At the r2SCAN level, orthorhombic BaLa2O4 (space group Pnma) shows a magnetic moment per atom of 0.00 μ_B/atom.
At the r²SCAN+rVV10 level, trigonal AlGeTe3 (space group P-31m) shows a total (electronic + ionic) dielectric constant of 14.1.
According to r2SCAN, tetragonal Zr6ON2 (space group P4_2/mnm) has a magnetic moment per atom of 0.00 μ_B/atom.
According to r²SCAN, at 300 K with vibrations, Na4Si23 (space group Pm-3n) has an equilibrium volume at room temperature (r2SCAN + phonons) of 19.86 Å3/atom. As measured, it has a volume of 19.64 Å³/atom (200 K, diffraction).
According to r2SCAN, the (111) surface of Cu2ZnMnTe4 (space group I-42m) has a surface energy of 0.33 J m⁻².
According to r2SCAN, rhombohedral ZnAl10O16 (space group R3m) has a magnetic moment per atom of 0.00 μ_B/atom.
At the r²SCAN with independent particles and HSE06's gap, at 589 nm level, willemite-type Zn2GeO4 shows an optical birefringence at λ = 589 nm (provided ħω is below the direct bandgap) of 0.024 and a refractive index at 589 nm (for photon energies below the direct gap) of 1.77.
According to r²SCANh, trigonal Ti2SnO6 (space group P-31m) has a calculated smallest direct gap of 3.77 eV, a calculated E_g^SOC of 3.29 eV, a mass density of 5.38 g/cm^3 and a formation energy with respect to competing phases of 48 meV per atom.